{"compound": "cubic Cu₃Sb₂", "space_group": "Pn3̄m", "method": "DFT-PBEsol", "lowest optical phonon at the zone centre (negative if imaginary) [cm⁻¹]": -46.37}
{"compound": "monoclinic germanium carbide (GeC)", "space_group": "Cm", "method": "WC", "volume [Å³ per atom]": 12.4}
{"compound": "CdZnF4", "system": "sheet, +3.6% uniaxial strain along a shortest lattice vector, other dimensions held", "method": "HSE06@PBE", "electron affinity [eV]": 4.31}
{"compound": "tetragonal Sn₂RbPCl₆", "space_group": "P4/mmm", "method": "DFT (LDA)", "remark": "doubtful: it includes the strain energy of another functional's geometry", "formation energy [eV per atom]": -0.72}
{"compound": "trigonal ordered In₀.₅Ga₀.₅Sb", "space_group": "P3m1", "method": "rev-vdW-DF2", "remark": "without LO-TO splitting", "highest zone-center phonon frequency [cm⁻¹]": 200}
{"compound": "Au3CuSn4", "space_group": "P-3m1", "method": "PET-OMat-S (machine-learned potential)", "elastic constant C44 [GPa]": 25.06, "Poisson's ratio (Hill average)": 0.354, "longitudinal speed of sound in a polycrystal [km/s]": 3.146, "transverse speed of sound in a polycrystal [km/s]": 1.493, "elastic Debye temperature [K]": 176.5}
{"compound": "BaLaGaO4", "space_group": "I4mm", "system": "-1.5% uniaxial strain along [001]", "method": "DFT-PBE", "energy relative to the unstrained cell [meV/atom]": 1.264, "uniaxial stress, positive in tension [GPa]": -1.852}
{"compound": "orthorhombic ordered SrZr₀.₂₅Ti₀.₇₅O₃", "space_group": "Pmmm", "system": "+0.5% (010) biaxial strain", "method": "DFT-PBEsol", "volume [Å³ per atom]": 12.5}
{"compound": "rhombohedral Zr₃CN", "space_group": "R3c", "method": "LAK", "formation energy [eV per atom]": -1.09}
{"compound": "trigonal ZrHf₂C₃", "space_group": "P3̄m1", "method": "revTPSS", "density of states within about 0.2 eV of the Fermi level [states/eV per atom]": 0.143}
{"compound": "cubic perovskite thallium manganese fluoride", "method": "PBEsol+U", "largest spin moment on one atom [μB]": 4.644, "experiment": "ordered moment = 4.9 μB (for Mn, neutron powder diffraction)"}
{"compound": "monoclinic tungsten diarsenide (WAs₂)", "space_group": "C2/m", "system": "-1.5% [100] uniaxial strain", "method": "PET-OMat-S (machine-learned potential)", "volume [Å³ per atom]": 17.3}
{"compound": "PtAl7", "space_group": "R-3m", "method": "EAM (force field)", "remark": "doubtful: it relaxed to a cell whose proportions differ from the given one's by over 8%", "lowest optical phonon at the zone centre (negative if imaginary) [cm⁻¹]": 40.88}
{"compound": "trigonal magnesium tin nitride (MgSnN₂)", "space_group": "P3m1", "method": "SevenNet-l3i5 (machine-learned potential)", "elastic constant C44 [GPa]": 46.13, "Poisson's ratio (Hill average)": 0.290, "longitudinal speed of sound in a polycrystal [km/s]": 5.978, "transverse speed of sound in a polycrystal [km/s]": 3.253, "elastic Debye temperature [K]": 443.0}
{"compound": "monoclinic ordered Si₀.₅Ge₀.₅", "space_group": "Pm", "method": "Tersoff (force field)", "remark": "without LO-TO splitting", "highest zone-center phonon frequency [cm⁻¹]": 503, "experiment": "Si0.5Ge0.5 (diamond-type random alloy, Fd-3m): highest zone-centre phonon = 490 cm⁻¹ (film, 300 K, Raman scattering)"}
{"compound": "trigonal Al₂GaIn₃N₆", "space_group": "P3m1", "system": "biaxially strained by +1.5% in the (101̄0) plane, cell otherwise fixed", "method": "HSE06@PBE", "calculated band gap [eV]": 1.10}
{"compound": "trigonal ordered WSe₁.₅Te₀.₅", "space_group": "P3m1", "system": "P3m1-ordered, unlike-pair fraction 24%", "method": "PET-OMAD-S+D3(BJ) (machine-learned potential)", "energy relative to the P3m1 order with 6% unlike pairs [meV/atom]": -0.582}
{"compound": "cubic CsCdCl3", "space_group": "Pm-3m", "system": "-1.5% biaxial strain in the (001) plane", "method": "r²SCAN+D3(BJ)", "calculated smallest direct gap [eV]": 3.129, "experiment": "unstrained CsCdCl3 (P63/mmc): optical gap = 4.75 eV (optical absorption)"}
{"compound": "trigonal PdTiTe₄", "space_group": "P3̄m1", "method": "rev-vdW-DF2", "calculated band gap [eV]": 0.00}
{"compound": "10H-SiC", "space_group": "P3m1", "system": "+2% uniaxial strain along [1-100]", "method": "DFT-PBE", "hole mass (harmonic mean over directions) [m_e]": 0.640, "energy relative to the unstrained cell [meV/atom]": 5.855, "uniaxial stress, positive in tension [GPa]": 8.958, "experiment": "unstrained SiC (6H, P63mc): hole mass = 1 m_e (single overall value)"}
{"compound": "hexagonal GeSi₄C₇", "space_group": "P6̄", "method": "GFN1-xTB (tight binding)", "remark": "doubtful: it relaxed to a cell whose proportions differ from the given one's by over 8%", "volume [Å³ per atom]": 15.1}
{"compound": "monoclinic Zn₅MgS₆", "space_group": "Cm", "system": "under 6 GPa pressure", "method": "PBE0@PBE", "calculated band gap [eV]": 4.44}
{"compound": "orthorhombic Ge₂BiIn₃Se₈", "space_group": "C222", "method": "LAK", "remark": "doubtful: it includes the strain energy of another functional's geometry", "formation energy [eV per atom]": -0.29}
{"compound": "tetragonal magnesium ferrite (MgFe₂O₄)", "space_group": "I4₁/amd", "method": "DFT-PBE", "formation energy [eV per atom]": -1.62, "experiment": "MgFe2O4 (Fd-3m): formation enthalpy = -341.4 kcal/mol (298 K)"}
{"compound": "cubic InIr", "space_group": "Pm3̄m", "system": "biaxially strained by +3% in the (001) plane, cell otherwise fixed", "method": "PET-OMat-S (machine-learned potential)", "remark": "without LO-TO splitting", "highest zone-center phonon frequency [cm⁻¹]": 129}
{"compound": "tetragonal Nb₃Hf₅C₈", "space_group": "P4/mmm", "system": "P4/mmm-ordered, unlike-pair fraction 17%", "method": "DFT-PBEsol", "formation energy [eV per atom]": -0.86}
{"compound": "tetragonal ZrCdO₂Br₂", "space_group": "P4mm", "method": "vdW-DF-cx", "remark": "doubtful: it includes the strain energy of another functional's geometry", "formation energy [eV per atom]": -2.27}
{"compound": "rhombohedral VZr₃C₂N₂", "space_group": "R3m", "method": "PET-OMAD-S (machine-learned potential)", "volume [Å³ per atom]": 11.3}
{"compound": "IrCo", "space_group": "R-3m", "method": "DFT-PBE", "remark": "not the ground state", "volume [Å³ per atom]": 12.9}
{"compound": "monoclinic Au₂AsPO₈", "space_group": "C2", "system": "+1% (001) biaxial strain", "method": "DFT-PBE", "energy relative to the unstrained cell [meV/atom]": 0.285, "mean in-plane stress, positive in tension [GPa]": 0.509}
{"compound": "orthorhombic PbGe₃Se₈", "space_group": "Cmmm", "method": "PET-OMat-S (machine-learned potential)", "remark": "without LO-TO splitting", "highest zone-center phonon frequency [cm⁻¹]": 192}
{"compound": "orthorhombic indium tantalate (InTaO₄)", "space_group": "Cmmm", "method": "DFT-PBE", "mean electronic relative permittivity": 5.011, "long-wavelength refractive index (mean over directions)": 2.239, "lowest optical phonon at the zone centre (negative if imaginary) [cm⁻¹]": -39.58}